Simulation summary

Al2S3 (aluminum sulfide) (Cc) ((001) plane strained biaxially by -4.5%, remaining dimensions unchanged) was studied in PW91, where its calculated band gap Eg equals 2.60 eV. Measurements on unstrained Al2S3 (wurtzite) find a band gap of 4.1 eV (298 K).
GaAlO3 (R3c) (pressure: 2.5 GPa) was studied in MACE-MPA-0 (machine-learned potential), where its volume per atom equals 9.2 Å3/atom.
A nanosheet of ordered MoSe0.5S1.5 (uniaxial strain of -0.8% parallel to the shortest primitive vector) was studied in PW91, where its VBM depth below vacuum equals 5.75 eV.
ordered W0.5Mo0.5 (C2/m) (ε_[010] = +0.5%, uniaxial) was studied in DFT (PBEsol), where its largest W–ligand distance in the first coordination shell equals 2.733 Å and its mean transverse strain ε_trans equals -0.148 %.
Within PBEsol+D3, CdZn2Te3 (P3m1) is found to have a calculated band gap Eg of 0.63 eV.
Within DFT (PBE), NiCoSi4 (R-3m) is found to have a volume per atom of 13.0 Å3/atom.
Within HSE06+SOC, InN (indium nitride) (pressure: 3 GPa) is found to have a calculated band gap Eg of 0.65 eV. As measured, InN (P63mc) at ambient pressure has a band gap of 0.7 eV (photoluminescence).
Within DFT (PBE), Ca2Mn2N (P4/mmm) is found to have a ρ of 3.531 g/cm3, an average distance from each atom to its closest neighbor of 2.391 Å, a unit-cell edge length a of 5.062 Å, a c-axis length of 3.745 Å and a mean distance d_avg of the 2 nearest atoms from the Ca site of 2.531 Å.
Zr3Co3GeSi2 (P-6) was studied in DFT (PBE), where its mean density of states in a window of roughly ±0.2 eV centred on EF equals 0.720 states/eV per atom.
Within DFT (PBEsol), VMnP (P4/nmm) (+3% (110) biaxial strain) (remark: doubtful) is found to have a mean density of states in a window of roughly ±0.2 eV centred on EF of 0.837 states/eV per atom, a spin polarisation in the vicinity of the Fermi level of -24.85 % and a maximum atom-resolved spin moment of 1.624 μB.
Within DFT (PBEsol), NbO (Pm-3m) is found to have a minimum optical phonon frequency ω_min at the Γ point (imaginary modes negative) of 163.8 cm⁻¹.
HfTaSi4 (Amm2) was studied in DFT (PBEsol), where its mean density of states in a window of roughly ±0.2 eV centred on EF equals 0.441 states/eV per atom.